Within G0W0 with the Bethe-Salpeter equation (from r2SCAN), SnGeO₃ (R3̄) (remark: estimated for the indirect exciton, with the direct one at 4.17 eV) is found to have a theoretical E_g^opt (G0W0+BSE) of 3.12 eV. Sn₃BaO₄ (P6̄2c) was studied in G0W0 with the Wannier-Mott model (from r2SCAN) (remark: with the binding by the Wannier-Mott model), where its theoretical E_g^opt (G0W0+BSE) equals 2.96 eV and its lowest direct exciton energy (G0W0+BSE) equals 2.96 eV. Within G0W0 with the Bethe-Salpeter equation (from r2SCAN), CdGe2O5 (P-1) (remark: estimated for the indirect exciton, with the direct one at 4.20 eV) is found to have a theoretical E_g^opt (G0W0+BSE) of 4.01 eV. Within G0W0 with the Bethe-Salpeter equation (from r2SCAN), Ba3SiO5 (I4/mcm) is found to have a theoretical E_g^opt (G0W0+BSE) of 5.11 eV, a lowest direct exciton energy (G0W0+BSE) of 5.13 eV and a theoretical E_b of the optical-gap exciton of 0.65 eV. Within G0W0 with the Wannier-Mott model (from r2SCAN), ordered Mg₀.₂Cd₀.₈O (I4̄) (remark: with the binding by the Wannier-Mott model) is found to have a theoretical E_g^opt (G0W0+BSE) of 1.61 eV and a lowest direct exciton energy (G0W0+BSE) of 1.61 eV. pseudobrookite-type TiSc₂O₅ was studied in G0W0 with the Bethe-Salpeter equation (from r2SCAN) (remark: estimated for the indirect exciton, with the direct one at 4.43 eV), where its theoretical E_g^opt (G0W0+BSE) equals 4.35 eV. SnTi₂CaO₆ (Pmn2₁) was studied in G0W0 with the Bethe-Salpeter equation (from r2SCAN), where its theoretical E_g^opt (G0W0+BSE) equals 2.44 eV, its lowest direct exciton energy (G0W0+BSE) equals 2.44 eV and its theoretical E_b of the optical-gap exciton equals 0.22 eV. Tl6Si2O7 (P-3) was studied in G0W0 with the Wannier-Mott model (from r2SCAN) (remark: with the binding by the Wannier-Mott model), where its theoretical E_g^opt (G0W0+BSE) equals 2.69 eV. Within G0W0 with the Bethe-Salpeter equation (from r2SCAN), disodium selenate (P2₁/c) (remark: estimated for the indirect exciton, with the direct one at 3.60 eV) is found to have a theoretical E_g^opt (G0W0+BSE) of 3.50 eV. Within G0W0 with the Wannier-Mott model (from r2SCAN), chalcopyrite magnesium silicon arsenide (I4̄2d) (remark: with the binding by the Wannier-Mott model) is found to have a theoretical E_g^opt (G0W0+BSE) of 2.09 eV. Experimentally, it has an optical gap of 1.83 eV (at an unstated temperature). Within G0W0 with the Wannier-Mott model (from r2SCAN), In₂CdGeN₄ (I4̄2m) (remark: with the binding by the Wannier-Mott model) is found to have a theoretical E_g^opt (G0W0+BSE) of 1.06 eV and a lowest direct exciton energy (G0W0+BSE) of 1.06 eV. Within G0W0 with the Wannier-Mott model (from r2SCAN), Bi₃AsTe₆ (R3m) (remark: with the binding by the Wannier-Mott model) is found to have a theoretical E_g^opt (G0W0+BSE) of 0.52 eV and a lowest direct exciton energy (G0W0+BSE) of 0.52 eV. Within G0W0 with the Wannier-Mott model (from r2SCAN), Li2ZnGeSe4 (Pc) (remark: with the binding by the Wannier-Mott model) is found to have a theoretical E_g^opt (G0W0+BSE) of 3.35 eV and a lowest direct exciton energy (G0W0+BSE) of 3.40 eV. When it is measured, the band gap is 1.86 eV (monoclinic). K2TeO3 (P-3) was studied in G0W0 with the Bethe-Salpeter equation (from r2SCAN) (remark: estimated for the indirect exciton, with the direct one at 4.78 eV), where its theoretical E_g^opt (G0W0+BSE) equals 4.55 eV. Within G0W0 with the Bethe-Salpeter equation (from r2SCAN), LaCO (C2/m) is found to have a theoretical E_g^opt (G0W0+BSE) of 4.59 eV, a lowest direct exciton energy (G0W0+BSE) of 4.59 eV and a theoretical E_b of the optical-gap exciton of 0.53 eV. Within G0W0 with the Bethe-Salpeter equation (from r2SCAN), Mg3TeO6 (R-3) (remark: estimated for the indirect exciton, with the direct one at 5.72 eV) is found to have a theoretical E_g^opt (G0W0+BSE) of 5.47 eV.